| Crystal | Space group | Case | Functional | Remark | Result | measured |
|---|---|---|---|---|---|---|
| KBiF4 | Pmmn | - | r²SCAN | - | cell volume per atom 16.9 Å^3/atom | - |
| rhombohedral In₃PTe₂ | R3m, #160 | - | r²SCAN | - | crystallographic density D_x 5.22 g/cm3; energy relative to competing phases 26 meV per atom; atomization energy per atom 2.94 eV per atom | - |
| Heusler ScNi₂Al | - | - | GGA-PBE | - | cell volume per atom 13.9 Å^3/atom | - |
| tetragonal CoCu | P4/mmm, #123 | - | phonons alone in PBEsol, with the spins held in order, at 300 K | - | phonon-limited electrical resistivity at 300 K 3.18 uOhm cm; phonon-limited electron mean free path at 300 K 41.0 nm | - |
| tetragonal Mg₄Pt₃ | P4/mmm, #123 | - | r²SCAN | - | cell volume per atom 17.4 Å^3/atom | - |
| monoclinic K₂SnBr₆ | P2₁/c, #14 | - | r2SCAN+rVV10 | - | magnetization M 0.00 μB/atom | - |
| YNiIr3Ga | P-6m2 | element: Y | a learned potential, harmonic, on a structure that the potential relaxed and DFT didn't | - | lowest zone-center optical phonon frequency (MLIP, imaginary shown as negative) 44 1/cm; ω_max(Γ) (MLIP, no LO-TO splitting) 316 1/cm; phonon ω_min over cell-doubling q (ML potential, < 0 if imaginary) -40 1/cm; most negative phonon frequency (MLIP, 0 if no imaginary modes) -40 1/cm; maximum phonon frequency (machine-learning potential) 332 1/cm | - |
| monoclinic Pb₂DyTaO₆ | C2/c, #15 | - | HSE | 4f levels left out | theoretical minimum direct band gap 3.72 eV | - |
| LiZnAuCl4 | P2 | - | r2SCAN+rVV10 | - | magnetization M 0.00 μB/atom | - |
| tetragonal RaPbW₂O₈ | I-4, #82 | - | HSE | - | theoretical minimum direct band gap 5.26 eV | - |
| NbO | Pm-3m | - | PBEsol, at 300 K with vibrations | - | PBEsol volume at 300 K including vibrational effects 12.37 Å^3/atom | volume 12.44 Å³/atom (diffraction) |
| monoclinic NaCu₃Se₂ | C2/m, #12 | - | r2SCAN+rVV10 | - | theoretical VBM–CBM gap 0.11 eV | - |
| orthorhombic MgThTe₃ | Cmcm, #63 | - | r2SCAN+rVV10 | - | formation energy from the elements -1.29 eV per atom | - |
| tetragonal KBF₄ | P-42₁c, #114 | - | r²SCAN | - | maximum longitudinal piezoelectric stress coefficient 0.27 C m⁻²; d_h 0.0 pC/N | - |
| hexagonal LaPdCd | P-62m, #189 | - | r²SCAN | - | magnetization M 0.00 μB/atom | - |
| monoclinic ThMoCN₂ | Cc, #9 | - | r²SCAN | - | formation energy from the elements -0.80 eV per atom | - |
| A15 Nb₃Pb | - | - | isotropic Eliashberg theory in PBEsol | - | T_c (isotropic Migdal–Eliashberg) 26.2 K | superconducting temperature 8 K (A15) |
| tetragonal CaPdH₂ | P4/mmm, #123 | - | GGA-PBEsol | - | resistivity of a square wire of width 8 nm at 300 K 9.8 uOhm cm | - |
| tetragonal Pd₂PtIn | I4/mmm, #139 | - | r²SCAN | - | formation energy from the elements -0.47 eV per atom | - |
| rhombohedral Na₃LuF₆ | R3, #146 | - | r²SCAN | - | crystallographic density D_x 4.21 g/cm3; energy relative to competing phases 36 meV per atom; atomization energy per atom 4.80 eV per atom | - |
| triclinic PdSBr₂ | P-1, #2 | - | a calculation of effective masses (r2SCAN on HSE06+D3's structure, without spin-orbit coupling) | - | avg. m_h* 1.37 m₀; electron density-of-states effective mass 3.63 m₀; lightest principal electron mass 0.51 m₀; effective electron mass m_n* in the direction of largest mass 8.15 m₀; vertical energy gap from the conduction band edge to the next band up 0.24 eV; hole density-of-states effective mass 2.94 m₀ | - |
| NiPd2Be3 | P4/mmm | - | r²SCAN | - | crystallographic density D_x 8.00 g/cm3; energy relative to competing phases 19 meV per atom; atomization energy per atom 4.56 eV per atom; DOS(E_F) 0.33 per eV per atom | - |
| monoclinic Au₄P₂S₆ | C2/m, #12 | - | HSE | - | theoretical VBM–CBM gap 2.15 eV | - |
| ZrS3 | P21/m | - | r²SCAN | - | magnetization M 0.00 μB/atom | - |
| RuCu2AlSi | P4/nmm | - | r²SCAN | - | magnetization M 0.00 μB/atom | - |
| orthorhombic SrNiSn₂ | Cmcm, #63 | - | r²SCAN | - | average C_abs/V of a small sphere in water (λ = 700–1350 nm) 9.1 μm² per μm³; average C_abs/V of a small sphere in water (λ = 400–700 nm) 18.4 μm² per μm³ | - |
| tetragonal TlAuCl₄ | I4₁/a, #88 | - | r2SCAN, of the electrons alone, at long wavelengths | - | double refraction 0.505; refr. index 2.155 | - |
| KCu2S2 | Imm2 | wavelength: 633, thickness: 10 | r2SCAN, for the best-conducting or the mean polarisation | - | ħω_p of the lowest plasmon (most conductive polarisation or polarisation average) 2.09 eV | - |
| monoclinic TaS₃ | P2₁/m, #11 | - | r2SCAN+rVV10 | - | formation energy from the elements -0.92 eV per atom | - |
| monoclinic CaHf₂S₄ | C2/m, #12 | - | r²SCAN | - | formation energy from the elements -1.90 eV per atom | - |
| trigonal NaAlMo₂O₈ | P-3m1, #164 | - | HSE | - | theoretical minimum direct band gap 5.43 eV | NaAlMo2O8 (monoclinic, C2/c): optical gap 4.5 eV (ceramic, diffuse reflectance) |
| hexagonal LiSrSb | P-6m2, #187 | - | DFT-LDA | - | crystallographic density D_x 4.49 g/cm3 | - |